DFT results

At the PBE+D3 level, cubic scandium oxide shows a static k value of 16.9. Measurements on it find a static permittivity of 14 (bixbyite). According to LDA, skutterudite rhodium triarsenide has a K_0 of 139 GPa. Measurements on RhAs3 (Im-3) find a bulk modulus of 130 GPa (skutterudite). At the revPBE level, Ni2Mo3O8 (space group P63mc) shows an average volume per atom of 11.3 Å³ per atom. According to PBE0, ErAu2 (space group I4/mmm) has a cell length a of 3.687 Å and a c of 8.968 Å. In the lab, it shows a = 3.665, c = 8.932 Å (CaC2 type). At the HSE06+D3 level, rutile zinc fluoride (space group P42/mnm) shows a G_iso of 38.2 GPa, a tensile modulus (isotropic) of 103 GPa, a polycrystalline Poisson's ratio ν of 0.350, a single-crystal elastic constant C11 of 131 GPa, a single-crystal elastic constant C12 of 103 GPa and a single-crystal elastic constant C13 of 93.5 GPa. In experiments on it, the shear modulus is 39.4 GPa, the Poisson's ratio is 0.334 (rutile, 296 K, Hill average from single-crystal elastic constants, ultrasonic pulse), the C11 is 125.5 GPa, the C12 is 91.8 GPa and the C13 is 83 GPa. According to PBE+D3, rhombohedral chromium tribromide (remark: D3 may have made this false; the highest of several in any direction) has a long-wavelength LO phonon frequency ω_LO of 302 cm-1. According to PBEsol, C14 YOs2 (space group P63/mmc) has an average volume per atom of 17.5 Å³ per atom. At the PBE+D3 level, Ba2V4Te3O18 (space group C2/c) shows an E_form of -2.11 eV/atom. According to G0W0@r2SCAN, crednerite (CuMnO2) (r2SCAN+U relaxed structure) has a theoretical band-gap energy of 1.53 eV. According to revPBE, paraelectric SbSI (space group Pnma) (remark: it relaxed far from the starting structure) has a cell length a of 12.187 Å, a lattice parameter b of 4.213 Å and a c of 12.210 Å. In the lab, it shows a = 8.52, b = 4.1, c = 10.13 Å (diffraction, on the paper's own axes). According to LDA, LiI (space group Fm-3m) has an average volume per atom of 24.5 Å³ per atom. Experimentally, it has a volume of 27.00 Å³/atom (diffraction). At the r2SCANh level, CsCeCdSe3 (space group Cmcm) (on the r2SCAN+rVV10 structure) shows a theoretical minimum vertical gap between the valence and conduction bands of 2.70 eV. In experiments on it, the band gap is 2.4 eV (orthorhombic). According to optB86b-vdW, Fe3Al (space group Fm-3m) has a G_iso of 80.1 GPa, a tensile modulus (isotropic) of 210 GPa, a polycrystalline Poisson's ratio ν of 0.312, a single-crystal elastic constant C11 of 227 GPa, a single-crystal elastic constant C12 of 165 GPa and a single-crystal elastic constant C13 of 165 GPa. Experimentally, Fe3Al (Fm-3m) has a Young's modulus of 141 GPa, a C11 of 179 GPa (sound velocities) and a C12 of 130.61 GPa (DO3). According to r2SCAN+D3, body-centered cubic tantalum has a single-crystal elastic constant C33 of 284 GPa, a single-crystal elastic constant C44 of 79.4 GPa and a single-crystal elastic constant C66 of 79.4 GPa. In the lab, it shows a C44 of 82 GPa (bcc, 300 K, adiabatic). According to BLYP, layered LiVO2 (space group R-3m) has an average volume per atom of 9.2 Å³ per atom. At the GLLB-SC level, chromia (space group R-3c) (r2SCAN+U relaxed structure) shows a theoretical minimum vertical gap between the valence and conduction bands of 2.74 eV. Experimentally, Cr2O3 (corundum, R-3c) has a smallest direct gap of 3.2 eV (film, 300 K, UV-Vis-IR absorption). According to r2SCANh, Mg7Si4O14(OH)2 (space group C2) has a theoretical minimum vertical gap between the valence and conduction bands of 6.35 eV. According to HSE06, Ca10Ge16B6O51 (space group Pba2) has an average volume per atom of 11.4 Å³ per atom. At the HSE06 level, Cs2HgSn3Se8 (space group P212121) shows a cell length a of 8.111 Å, a lattice parameter b of 13.621 Å and a c of 18.808 Å. In the lab, it shows a = 7.92, b = 12.666, c = 18.538 Å (293 K, diffraction, on the paper's own axes). At the vdW-DF-cx level, orthorhombic calcium chloride (space group Pnnm) shows an average volume per atom of 27.4 Å³ per atom. In experiments on CaCl2 (Pnnm), the volume is 28.09 Å³/atom (diffraction). At the AM05 level, CsSmGeSe4 (space group P212121) shows a cell length a of 6.775 Å, a lattice parameter b of 7.086 Å and a c of 18.625 Å. Experiment gives it a = 6.707, b = 7.067, c = 18.334 Å (298 K, diffraction, on the paper's own axes). At the optB86b-vdW level, orthorhombic aluminum tungstate (remark: without LO-TO splitting) shows a highest Γ-point phonon frequency of 1033 cm-1. According to revTPSS, D022 VNi3 (space group I4/mmm) has a total magnetic moment per atom of 0.00 Bohr magnetons per atom. According to HSE06+D3, c-boron arsenide has a static k value of 8.9.